Calculated properties

When Zn5SeTe4 (space group C2/m) is calculated with PET-OMAD-S (machine-learned potential), the Hill-averaged shear modulus GH is 27.46 GPa and the Young's modulus (Voigt–Reuss–Hill average) is 71.37 GPa.
When Al₂MgO₄ (space group R3m, rhombohedral) is calculated with rigid-ion Morse (force field), the Hill-averaged shear modulus GH is 89.37 GPa, the Young's modulus (Voigt–Reuss–Hill average) is 235.3 GPa and the energy difference ΔE with respect to the Imma phase is 35.86 meV atom⁻¹. In the lab, Al2MgO4 (spinel, Fd-3m) shows a shear modulus of 108.3 GPa (single crystal, 298 K, natural crystal, isotropic Hashin-Shtrikman average of single-crystal constants, rectangular parallelepiped resonance) and a Young's modulus of 275 GPa.
When Cu₂RhPt (space group C2/m, monoclinic) is calculated with SevenNet-0 (machine-learned potential), the Hill-averaged shear modulus GH is 56.01 GPa, the Young's modulus (Voigt–Reuss–Hill average) is 153.7 GPa, the ν (Hill average) is 0.372, the longitudinal wave speed cL in a polycrystal is 4.613 km/s, the transverse sound velocity vt of the polycrystalline aggregate is 2.082 km/s and the θD^el is 292.4 K.
We ran Stillinger-Weber (force field) on ZnCd₂SSe₂ (space group I4̄m2, tetragonal) and found that its Hill-averaged shear modulus GH is 33.00 GPa, its Young's modulus (Voigt–Reuss–Hill average) is 83.64 GPa, its elastic constant C11 is 113.2 GPa, its elastic constant C12 is 29.85 GPa, its elastic constant C13 is 40.00 GPa and its elastic constant C33 is 93.86 GPa.
We ran PET-MAD-S 1.6 (machine-learned potential) on SnCdSeTe (space group P4/mmm, tetragonal) and found that its Hill-averaged shear modulus GH is 25.82 GPa, its Young's modulus (Voigt–Reuss–Hill average) is 66.20 GPa, its elastic constant C11 is 94.55 GPa, its elastic constant C12 is 47.06 GPa, its elastic constant C13 is 21.34 GPa and its elastic constant C33 is 90.46 GPa.
When PbGaPt₆ (space group P4/mmm, tetragonal) is calculated with PET-OMAD-S (machine-learned potential), the Hill-averaged shear modulus GH is 51.79 GPa, the Young's modulus (Voigt–Reuss–Hill average) is 142.7 GPa, the elastic constant C11 is 244.8 GPa, the elastic constant C12 is 177.5 GPa, the elastic constant C13 is 162.1 GPa and the elastic constant C33 is 251.5 GPa.
We ran LDA on Al2NP (space group R3m) and found that its Hill-averaged shear modulus GH is 50.24 GPa, its Young's modulus (Voigt–Reuss–Hill average) is 131.9 GPa, its elastic constant C11 is 176.3 GPa, its elastic constant C12 is 81.09 GPa, its elastic constant C13 is 68.39 GPa and its elastic constant C33 is 281.0 GPa.
When tetragonal HfO₂ is calculated with SevenNet-l3i5+D3(BJ) (machine-learned potential), the Hill-averaged shear modulus GH is 67.25 GPa, the Young's modulus (Voigt–Reuss–Hill average) is 179.9 GPa, the energy difference ΔE with respect to the Pca21 phase is 27.19 meV atom⁻¹ and the ν (Hill average) is 0.337. As measured, HfO2 (P21/c) has a shear modulus of 109.2 GPa (powder, sonic resonance at room temperature). As measured, HfO2 (monoclinic, P21/c) has a Young's modulus of 240 GPa (298 K). As measured, HfO2 (phase not stated) has a Poisson's ratio of 0.25 (bulk value).
When CdCu3S2Se2 (space group P3m1) is calculated with PET-OMAD-S (machine-learned potential), the Hill-averaged shear modulus GH is 11.47 GPa, the Young's modulus (Voigt–Reuss–Hill average) is 32.68 GPa, the elastic constant C11 is 81.18 GPa, the elastic constant C12 is 64.65 GPa, the elastic constant C13 is 63.11 GPa and the elastic constant C33 is 120.7 GPa.
When As₅P₃O₁₂ (space group P1, triclinic) is calculated with SevenNet-0+D3(BJ) (machine-learned potential) (remark: doubtful: it relaxed to a cell whose proportions differ from the given one's by over 8%), the Hill-averaged shear modulus GH is 7.72 GPa, the Young's modulus (Voigt–Reuss–Hill average) is 19.53 GPa and the ν (Hill average) is 0.265.
When Ga₂AlYN₄ (space group R3m, rhombohedral) is calculated with PET-MAD-S 1.6 (machine-learned potential), the Hill-averaged shear modulus GH is 110.6 GPa, the Young's modulus (Voigt–Reuss–Hill average) is 284.8 GPa, the elastic constant C11 is 413.4 GPa, the elastic constant C12 is 165.3 GPa, the elastic constant C13 is 91.99 GPa and the elastic constant C33 is 485.1 GPa.
We ran MACE-MPA-0 (machine-learned potential) on SnPbSi2O8 (space group Pm) and found that its Hill-averaged shear modulus GH is 98.42 GPa, its Young's modulus (Voigt–Reuss–Hill average) is 252.0 GPa, its ν (Hill average) is 0.280, its longitudinal wave speed cL in a polycrystal is 6.997 km/s, its transverse sound velocity vt of the polycrystalline aggregate is 3.867 km/s and its θD^el is 581.7 K.
When ScFe5Sn2C2 (space group I4/mmm) is calculated with PET-OMat-S (machine-learned potential) (remark: not the ground state), the Hill-averaged shear modulus GH is 62.75 GPa, the Young's modulus (Voigt–Reuss–Hill average) is 147.2 GPa, the elastic constant C11 is 236.1 GPa, the elastic constant C12 is 39.47 GPa, the elastic constant C13 is -14.49 GPa and the elastic constant C33 is 194.4 GPa.
When Ni₂GeSi (space group P2₁/m, monoclinic) is calculated with MACE-MPA-0 (machine-learned potential), the Hill-averaged shear modulus GH is 65.95 GPa, the Young's modulus (Voigt–Reuss–Hill average) is 172.5 GPa, the ν (Hill average) is 0.308, the longitudinal wave speed cL in a polycrystal is 5.817 km/s, the transverse sound velocity vt of the polycrystalline aggregate is 3.064 km/s and the θD^el is 435.0 K.
When zincblende ZnSe (space group F4̄3m, cubic) is calculated with vdW-DF-C09, the Hill-averaged shear modulus GH is 21.05 GPa, the Young's modulus (Voigt–Reuss–Hill average) is 57.17 GPa, the elastic constant C11 is 84.49 GPa and the elastic constant C44 is 29.00 GPa. As measured, it has a shear modulus of 28.9 GPa (polycrystal, ultrasonic pulse-echo overlap), a Young's modulus of 75.4 GPa (polycrystal, ultrasonic pulse-echo overlap), a C11 of 81 GPa (cubic, 293 K) and a C44 of 40.2 GPa (cubic).
We ran PBE on wurtzite AlSb (space group P63mc) and found that its Hill-averaged shear modulus GH is 28.18 GPa, its Young's modulus (Voigt–Reuss–Hill average) is 71.03 GPa, its elastic constant C11 is 90.78 GPa, its elastic constant C12 is 33.08 GPa and its elastic constant C13 is 23.10 GPa. When AlSb (F-43m) is measured, the shear modulus is 31.9 GPa. When AlSb (zincblende, F-43m) is measured, the Young's modulus is 79.4 GPa (isotropic polycrystal average).
When Pt₂NCl (space group P4̄m2, tetragonal) is calculated with PET-OMat-S (machine-learned potential), the Hill-averaged shear modulus GH is 23.65 GPa, the Young's modulus (Voigt–Reuss–Hill average) is 66.60 GPa, the elastic constant C11 is 173.4 GPa, the elastic constant C12 is 61.23 GPa, the elastic constant C13 is 108.1 GPa and the elastic constant C33 is 224.1 GPa.
We ran GFN1-xTB (tight binding) on Al2PAs (space group P-4m2) and found that its Hill-averaged shear modulus GH is 32.86 GPa, its Young's modulus (Voigt–Reuss–Hill average) is 85.03 GPa, its elastic constant C11 is 120.7 GPa, its elastic constant C12 is 30.83 GPa, its elastic constant C13 is 54.48 GPa and its elastic constant C33 is 97.32 GPa.
When PbSi₃C₄ (space group Cm, monoclinic) is calculated with PET-MAD-S 1.6 (machine-learned potential), the Hill-averaged shear modulus GH is 126.2 GPa, the Young's modulus (Voigt–Reuss–Hill average) is 306.0 GPa, the ν (Hill average) is 0.213, the longitudinal wave speed cL in a polycrystal is 7.738 km/s, the transverse sound velocity vt of the polycrystalline aggregate is 4.675 km/s and the θD^el is 668.3 K.
When InAl₃O₆ (space group R3, rhombohedral) is calculated with SevenNet-l3i5 (machine-learned potential), the Hill-averaged shear modulus GH is 105.6 GPa, the Young's modulus (Voigt–Reuss–Hill average) is 269.6 GPa, the elastic constant C11 is 380.9 GPa, the elastic constant C12 is 156.8 GPa, the elastic constant C13 is 104.5 GPa and the elastic constant C33 is 333.5 GPa.
We ran MACE-MPA-0 (machine-learned potential) on Mo (space group Im3̄m, cubic) and found that its Hill-averaged shear modulus GH is 109.4 GPa, its Young's modulus (Voigt–Reuss–Hill average) is 293.5 GPa, its elastic constant C11 is 515.8 GPa, its elastic constant C12 is 202.8 GPa, its elastic constant C44 is 85.86 GPa and its ν (Hill average) is 0.341. In the lab, it shows a shear modulus of 126 GPa (bcc), a Young's modulus of 343 GPa (298 K, wire), a C11 of 450 GPa (bcc), a C12 of 176 GPa (single crystal, 293 K, ultrasonic), a C44 of 109.5 GPa (bcc, single crystal, 300 K) and a Poisson's ratio of 0.32 (bcc, 298 K).
When AlGaSb₂ (space group R3m, rhombohedral) is calculated with r2SCAN+D4, the Hill-averaged shear modulus GH is 33.79 GPa, the Young's modulus (Voigt–Reuss–Hill average) is 84.47 GPa, the elastic constant C11 is 107.1 GPa, the elastic constant C12 is 33.97 GPa and the elastic constant C13 is 27.73 GPa.
When In₂PAs (space group P4̄m2, tetragonal) is calculated with PBE (remark: doubtful: the k-mesh, or the interpolation on it, may be too coarse), the Hill-averaged shear modulus GH is 23.50 GPa, the Young's modulus (Voigt–Reuss–Hill average) is 61.53 GPa, the elastic constant C11 is 86.38 GPa, the elastic constant C12 is 33.03 GPa, the ν (Hill average) is 0.309 and the empirically predicted hardness HV is 3.549 GPa.
We ran MACE-MPA-0 (machine-learned potential) on Mo₂Ti₅C₃N₄ (space group Cm, monoclinic) and found that its Hill-averaged shear modulus GH is 166.9 GPa, its Young's modulus (Voigt–Reuss–Hill average) is 422.3 GPa, its ν (Hill average) is 0.265, its longitudinal wave speed cL in a polycrystal is 9.108 km/s, its transverse sound velocity vt of the polycrystalline aggregate is 5.153 km/s and its θD^el is 795.3 K.